compound & space group & system & method & ionization potential [eV] & measured \\
\hline
zinc-blende CdTe & F-43m & (110) surface, 9.4 Å film & PBE+D3(BJ) & 5.31 & ionisation energy = 5.8 eV ((110) face) \\
gallium niobate (GaNbO$_4$) & No. 12 & (110) face, 3.6 Å thick film & DFT-PBE & 7.59 & - \\